Simulation summary

Task: estimate the r2SCAN+rVV10 result for C20H20CoN6O10 (P-1, triclinic).
Answer: atomic volume 9.2 Å³/atom

Q: What does r²SCAN give for PtNi2Cr (P4/mmm, tetragonal)?
A: The atomic volume is 12.4 Å³/atom.

Q: What does r²SCAN give for RaLaZnRuO6 (Cm)?
A: The atomic volume is 13.1 Å³/atom.

Task: estimate the r2SCAN+U result for PuMn3Cs2F12 (C2/m, monoclinic).
Answer: atomic volume 18.2 Å³/atom

Q: What does r2SCAN+rVV10 give for C17H17NO5 (P-1, triclinic)?
A: The atomic volume is 9.1 Å³/atom.

Q: What does r²SCAN give for La2Ni3PdP4 (P-4m2)?
A: The atomic volume is 16.1 Å³/atom.

Q: What does r²SCAN give for TaRh8 (I4/mmm)?
A: The atomic volume is 14.1 Å³/atom.

Task: estimate the r²SCAN result for NdPr4N5 (I4, tetragonal).
Answer: atomic volume 17.6 Å³/atom

Task: estimate the r²SCAN result for CsSi2BO6 (I4_1/acd, tetragonal).
Answer: atomic volume 13.8 Å³/atom
In the lab, CsSi2BO6 (I41/acd) shows a volume of 13.66 Å³/atom (diffraction).

Task: estimate the r²SCAN result for Ga2Rb2Si3O10 (C2, monoclinic).
Answer: atomic volume 15.4 Å³/atom

Q: What does r2SCAN+rVV10 give for BaCe2CuSe5 (I4/mcm)?
A: The atomic volume is 25.1 Å³/atom.

Q: What does r²SCAN give for RuRb2O4 (Pnma, orthorhombic)?
A: The atomic volume is 19.9 Å³/atom.

Task: estimate the r²SCAN result for Zn9Zr2Y (R-3m, rhombohedral).
Answer: atomic volume 16.5 Å³/atom

Task: estimate the r²SCAN result for RuZnLa2O6 (R-3, rhombohedral).
Answer: atomic volume 12.4 Å³/atom

Q: What does r²SCAN give for MgTi2O5 (Cmcm)?
A: The atomic volume is 13.1 Å³/atom.
Experiment gives it a volume of 11.37 Å³/atom (diffraction).

Task: estimate the r²SCAN result for La3Y2Pd2 (C2/m).
Answer: atomic volume 29.8 Å³/atom

Task: estimate the r²SCAN result for CsNO2 (P3_121, trigonal).
Answer: atomic volume 20.1 Å³/atom

Task: estimate the r2SCAN+U result for MnTiGeO6 (P42nm).
Answer: atomic volume 9.7 Å³/atom

Q: What does r2SCAN+rVV10 give for NpTl4Te4 (C2/m, monoclinic)?
A: The atomic volume is 35.2 Å³/atom.

Q: What does r²SCAN give for Mg2As (I4/mmm)?
A: The atomic volume is 19.6 Å³/atom.

Task: estimate the r²SCAN result for SnIr2Sb (Pmc2_1, orthorhombic).
Answer: atomic volume 19.0 Å³/atom

Q: What does r²SCAN give for ZnCuTa2 (P4mm, tetragonal)?
A: The atomic volume is 15.3 Å³/atom.

Q: What does r²SCAN give for ScFe4Sn6 (I-42m)?
A: The atomic volume is 20.0 Å³/atom.

Q: What does r²SCAN give for IrFeTi6 (I4/mmm, tetragonal)?
A: The atomic volume is 15.7 Å³/atom.

Q: What does r²SCAN give for AlGa12Y2 (P4/nbm, tetragonal)?
A: The atomic volume is 19.0 Å³/atom.

Q: What does r²SCAN give for GaZn2Pt5 (Pbam, orthorhombic)?
A: The atomic volume is 14.6 Å³/atom.

Task: estimate the r²SCAN result for InCa2Si (Amm2, orthorhombic).
Answer: atomic volume 27.5 Å³/atom

Task: estimate the r2SCAN+rVV10 result for Bi2Sn2RbCs (P3m1, trigonal).
Answer: atomic volume 41.4 Å³/atom

Task: estimate the r²SCAN result for Ga4Pt2YCa (Amm2, orthorhombic).
Answer: atomic volume 18.6 Å³/atom

Task: estimate the r²SCAN result for TiCeNa2Se4 (P2/m, monoclinic).
Answer: atomic volume 24.9 Å³/atom

Task: estimate the r²SCAN result for Ca5Cu2Ag (I4/mcm).
Answer: atomic volume 27.7 Å³/atom

Q: What does r²SCAN give for Tb4GaSbS9 (Aea2)?
A: The atomic volume is 22.2 Å³/atom.
As measured, Tb4GaSbS9 (Aea2) has a volume of 21.94 Å³/atom (293 K, diffraction).